| Formula | Symmetry | Case | Theory | Result | lab value |
|---|---|---|---|---|---|
| ZnCdHgSe3 | P3m1 | - | r2SCAN | average electron effective mass 0.05 m_0 | - |
| bcc molybdenum | - | - | AM05 | elastic stiffness coefficient c44 108.5 GPa; Poisson's ratio (Voigt–Reuss–Hill average) 0.305; polycrystalline longitudinal sound velocity 6.624 km s⁻¹; v_t (polycrystal) 3.509 km s⁻¹; θ_D^el 469.6 K | C44 110 GPa (single crystal, 293 K, ultrasonic), Poisson's ratio 0.293 (bcc, 298 K), longitudinal speed of sound 6.25 km/s (polycrystal, 295 K), transverse speed of sound 3350 m/s (298 K), Debye temperature 474 K (from the elastic constants, on a single crystal) |
| ordered Hg0.2Mg0.8S | R3m | - | PBEsol | elastic stiffness coefficient c13 42.02 GPa; elastic stiffness coefficient c33 87.26 GPa; elastic stiffness coefficient c44 15.76 GPa; Poisson's ratio (Voigt–Reuss–Hill average) 0.365; polycrystalline longitudinal sound velocity 4.979 km s⁻¹; v_t (polycrystal) 2.295 km s⁻¹ | - |
| LaPb2NbO6 | Amm2 | (001) in-plane biaxial strain of +1.5%, no out-of-plane cell relaxation | HSE06@PBE | calculated E_g (direct) 4.349 eV | - |
| hafnium(IV) sulfide | I41/amd | - | PBE | cell volume per atom 23.9 Å3/atom | - |
| Zr4Al3 | P6/mmm | under biaxial strain of +1.2% in the (0001) plane | PBE | cell volume per atom 20.1 Å3/atom | - |
| Ge3Si2 | R3m | - | PBEsol | unit-cell parameter a 3.948 Å; unit-cell parameter c 48.32 Å; mass density 4.186 g/cc; average nearest-neighbor distance 2.410 Å; minimum first-shell distance around Si 2.395 Å; longest Si bond length in the first coordination shell 2.415 Å | - |
| Sr2CdOsO6 | Fm-3m | - | PBEsol | electronic DOS in a window of about ±0.2 eV centered on the Fermi energy 0.397 states/eV per atom; degree of spin polarisation around E_F 93.56 %; maximum site-projected spin moment 1.291 μB | - |